Simulation summary

scandium nitride (P6̄m2) by SevenNet-l3i5 (machine-learned potential) -> enthalpy of formation -1.47 eV per atom [experiment: ScN (Fm-3m): formation enthalpy -313.8 kJ/mol (298.15 K)]
W2CO (Cc), at 2 GPa by PBE -> volume per atom 10.6 Å³/atom
Ge₂ZrTiO₆ (Amm2) by LDA -> calculated energy band gap 1.56 eV
Al₂Cu₂Co (R3m), +2% biaxial strain in the (0001) plane, other dimensions held by EAM (force field) -> energy relative to the unstrained structure 6.615 meV per atom, average in-plane stress (tensile positive) 3.888 GPa
RuCoSi2 (P4/mmm) by MACE-MPA-0 (machine-learned potential) -> volume per atom 11.6 Å³/atom
AlPtRuTi (P4mm) by TPSS -> enthalpy of formation -0.87 eV per atom
rock-salt cadmium telluride (Fm3̄m) by PET-OMat-S (machine-learned potential) -> volume per atom 28.9 Å³/atom [experiment: CdTe (F-43m): volume 34.01 Å³/atom (diffraction)]
WSiC₂ (P4̄m2) by PBE -> enthalpy of formation 0.42 eV per atom
HfSi₅N₈ (R3̄m) by revTPSS -> volume per atom 9.2 Å³/atom
TaScSr₂O₆ (R3̄) by SevenNet-l3i5 (machine-learned potential) -> volume per atom 13.5 Å³/atom
NbCu₃S₂O₂ (Cmm2) by PBEsol (remark: without LO-TO splitting) -> highest-frequency Γ mode without LO–TO splitting 735 cm⁻¹
Ni₃SeO₆ (R3) by PET-OMat-S (machine-learned potential) -> lowest zone-center optical phonon frequency (negative if imaginary) 161.9 cm⁻¹
α-quartz SiO2 (P3221), +1.2% biaxial strain in the (0001) plane by PBEsol -> volume per atom 12.3 Å³/atom [experiment: unstrained SiO2 (P3221): volume 12.55 Å³/atom (diffraction)]
InScAl2O6 (P21/c) by PBEsol (remark: without LO-TO splitting) -> highest-frequency Γ mode without LO–TO splitting 777 cm⁻¹
Pb2Zr2Se3Te3 (Amm2) by LDA (VWN) -> DOS near EF (about ±0.2 eV) 0.228 states/eV per atom
AsCl3 (P212121) by r2SCAN+D3(BJ) -> volume per atom 27.6 Å³/atom
silicon carbide (P3m1) by PET-OMat-S (machine-learned potential) -> total energy with respect to the P63mc structure 0.04 meV per atom
NiAs-type SnPt (P6₃/mmc) by RPBE -> volume per atom 21.3 Å³/atom [experiment: volume 19.81 Å³/atom (diffraction)]
B₆N₅P (P6̄m2) by rev-vdW-DF2 -> enthalpy of formation -0.57 eV per atom
ZnPd₂Ni (P4/mmm) by r2SCAN -> DOS near EF (about ±0.2 eV) 0.623 states/eV per atom, average band velocity magnitude at EF 3.165 10⁵ m/s, spin polarization P close to the Fermi level -65.16 %
Bi₂Na (Fd3̄m) by LDA (remark: doubtful) -> DOS near EF (about ±0.2 eV) 0.635 states/eV per atom
Hg₅S₃Se₂ (R3m) by PET-MAD-S 1.6 (machine-learned potential) -> volume per atom 27.6 Å³/atom
ZrHfSn₂O₆ (P4/mmm) by HSE06@PBE -> calculated smallest direct gap 2.744 eV
ZnCdTe₂ (P3m1), -0.8% biaxial strain in the (0001) plane by PBE -> unit-cell edge length a 4.473 angstrom, length of lattice vector c 7.491 angstrom, crystal density 5.540 g/cm3, mean nearest-neighbour distance 2.722 angstrom, smallest first-neighbour distance of tellurium 2.679 angstrom, maximum distance from Te to its first-shell neighbors 2.851 angstrom
Ga₂Co₃Fe₃C (P4mm), at 3 GPa by PBE -> dilatation ΔV/V -1.600 %
GaBC (P6̄m2), on the lattice of AlBC by PBEsol -> DOS near EF (about ±0.2 eV) 0.186 states/eV per atom, average band velocity magnitude at EF 10.39 10⁵ m/s
MnFePt6 (P4/mmm) by PET-OMat-S (machine-learned potential) -> Voigt–Reuss–Hill shear modulus 77.51 GPa, VRH-averaged elastic modulus E 205.2 GPa, elastic stiffness constant C11 263.0 GPa, elastic stiffness constant C12 160.9 GPa, elastic stiffness constant C13 159.2 GPa, elastic stiffness constant C33 262.2 GPa
zinc-blende CdS (F-43m), +2% uniaxial strain along [111] by AM05 -> volume per atom 25.5 Å³/atom [experiment: unstrained CdS (F-43m): volume 24.81 Å³/atom (diffraction)]
A15 PtMo₃ by SCAN -> DOS near EF (about ±0.2 eV) 0.958 states/eV per atom
Y2SnSiO7 (Cm) by PBE -> average electron effective mass 0.53 m₀
matlockite PbFCl, at 4 GPa by AM05 -> hole eff. mass (directional harmonic avg.) 0.865 m₀
ZnCdSSe (P3m1), +2.4% biaxial strain in the (0001) plane, other dimensions held by HSE06@PBE -> calculated energy band gap 1.88 eV [experiment: Cd0.5Zn0.5S0.5Se0.5 (wurtzite, P63mc): band gap 2.45 eV (film, 300 K, optical transmission)]